First-principles data

Formula  Space group  System  experimental value  Method  Remark  Result
Ti2TaW3  P3m1  -0.8% biaxial strain in the (0001) plane  -  rVV10  -  mean density of states in a window of roughly ±0.2 eV centred on E_F 1.099 states/eV per atom; strain-induced change in total energy 2.291 meV atom⁻¹; direction-averaged in-plane stress σ_ip (positive for tension) -2.745 GPa
HfZrS3O  #6  -  -  PW91  doubtful: the gap is so narrow that the bands may be crossed or inverted  calculated band gap 0.04 eV
HfMoZrWO8  #3  -  -  DFT-LDA  -  calculated band gap 0.00 eV
GeSi3  Pmn21  +3% biaxial strain in the (010) plane, other dimensions held  -  Tersoff (force field)  -  strain-induced change in total energy 24.36 meV atom⁻¹; direction-averaged in-plane stress σ_ip (positive for tension) 5.902 GPa
TiMo3S8  #187  -  -  DFT (PBE)  -  mean density of states in a window of roughly ±0.4 eV centred on E_F 0.116 states/eV per atom
Nb3Ru2Al7  #69  -1.5% biaxial strain parallel to (100)  -  DFT (PBE)  -  mean density of states in a window of roughly ±0.4 eV centred on E_F 0.695 states/eV per atom
Ti4NbN5  #166  uniaxial strain ∥ [0001]: -0.8%  -  GFN1-xTB (tight binding)  -  atomic volume 8.5 Å³/atom
SnWS4  #10  at a pressure of 1 GPa  -  rev-vdW-DF2  -  mean density of states in a window of roughly ±0.2 eV centred on E_F 0.276 states/eV per atom
half-Heusler MgCuSb  F-43m  -  a = 6.15 Å  DFT (PBEsol)  -  unit-cell parameter a 6.166 Å; mass density 5.938 g/cm^3; mean nearest-neighbour (NN) spacing 2.670 Å; shortest Mg nearest-neighbour distance 2.670 Å; maximum distance from Mg to its first-shell neighbors 2.670 Å
ZrP2  Pnma  -1.5% uniaxial strain along [010]  -  DFT (PBEsol)  doubtful: the average over energy may be far from the value at the Fermi level itself, and can even change the other way  mean density of states in a window of roughly ±0.4 eV centred on E_F 0.184 states/eV per atom
HfPbTe2Se2  -  atomically thin sheet  -  hybrid DFT (HSE06)  doubtful: this k-mesh is coarse for a metal  E_vac − E_F 5.81 eV
GaTe  -  atomically thin sheet  -  PBE+D4  -  calculated band gap 1.52 eV
InAl3O6  #148  -  -  PBEsol+D3(BJ)  -  CBM effective mass 0.37 m_e
Be2ZnF6  #21  -  -  DFT (PBEsol)  -  E_f -2.89 eV per atom
K2NaGaAs2  #72  -3% biaxial strain parallel to (001)  -  DFT (PBEsol)  -  maximum distance from Na to its first-shell neighbors 3.351 Å; (001) out-of-plane strain 1.650 %
SiO2  P6222  +0.75% biaxial strain in the (10-10) plane  unstrained SiO2 (P6222): volume = 13.23 Å³/atom (diffraction)  DFT (PBEsol)  -  atomic volume 13.9 Å³/atom